When HfMoI7 (Cm) is calculated with r2SCAN+rVV10, the volume per atom is 38.0 Å3/atom.
When Cr3F7 (P-1) is calculated with r2SCAN+U, the net spin moment is 0.00 μB/atom.
When HfNb2O7 (P63/mmc) is calculated with DFT (PBE), the volume per atom is 22.8 Å3/atom.
When Mn2FeZn (I-4m2) is calculated with r2SCAN meta-GGA, the net spin moment is 0.47 μB/atom.
When Li2Gd2InSn (P-4m2) is calculated with r2SCAN meta-GGA, the largest local moment is 7.22 Bohr magnetons, the net magnetization is 0.00 T, the absolute DOS spin polarization at EF is 0.0 % and the energy gain of the FM state over the most stable alternative spin configuration is -26.2 meV per magnetic atom.
When SrFeO2F (Imma) is calculated with r2SCAN meta-GGA, the calculated E_gap is 0.96 eV.
When La5Ni2Sn (Cmcm) is calculated with r2SCAN meta-GGA, the ΔHf is -0.35 eV atom⁻¹.
When SrTc2As2 (I4/mmm) is calculated with r2SCAN+rVV10, the volume per atom is 20.3 Å3/atom.
We ran DD-r2SCANH with spin-orbit coupling on Sr2Br3 (P63mc) and found that its difference between the lowest direct and fundamental band gaps (E_dir − Eg) in DD-r2SCANH is 0.06 eV.
We ran r2SCAN+rVV10 on AgErTe2 (P3m1) and found that its volume per atom is 30.9 Å3/atom.
We ran DFT (PBE) on ZnHf(BO3)2 (R-3) and found that its ΔHf is -2.50 eV atom⁻¹.
When LuAP (Imma) is calculated with r2SCAN meta-GGA, the ion-clamped dielectric constant (r²SCAN) is 3.90.
We ran r2SCAN+rVV10 on cesium thallium trichloride (Fm-3m) and found that its calculated E_gap is 1.08 eV. As measured, CsTlCl3 (double perovskite) has a band gap of 2.5 eV (indirect).
When CuMnVS4 (P-42c) is calculated with r2SCAN meta-GGA, the largest local moment is 4.02 Bohr magnetons, the net magnetization is 0.00 T and the energy gain of the FM state over the most stable alternative spin configuration is -5.7 meV per magnetic atom.
We ran HSE06 hybrid DFT on barium zirconium borate (R-3) and found that its calculated E_gap is 6.16 eV.
When Y2Pt3Be2 (Pbam) is calculated with r2SCAN meta-GGA, the volume per atom is 16.6 Å3/atom.
We ran r2SCAN+rVV10 on KAg3Se2 (C2/m) and found that its volume per atom is 23.4 Å3/atom. Measurements on it find a volume of 23.98 Å³/atom (diffraction).
When MoFeGa6 (P41212) is calculated with r2SCAN meta-GGA, the calculated E_gap is 0.15 eV.
When K3U4O12 (P4mm) is calculated with r2SCAN+U, the bulk modulus (K) is 145 GPa, the modulus of elasticity in shear is 64 GPa and the Young's modulus is 167 GPa.
We ran HSE06 hybrid DFT on CuZn2AlTe4 (I-4) and found that its calculated E_gap is 2.04 eV.
When Os2SbAsTe2 (P21) is calculated with r2SCAN meta-GGA, the net spin moment is 0.00 μB/atom.
We ran HSE06 hybrid DFT on Ba2YF7 (Immm) and found that its calculated min. direct gap is 8.57 eV.
When La3Rh3As4 (I-43d) is calculated with r2SCAN meta-GGA, the volume per atom is 21.7 Å3/atom.
When double perovskite Cs2BiInBr6 (Fm-3m) is calculated with HSE06 hybrid DFT, the calculated E_gap is 0.72 eV.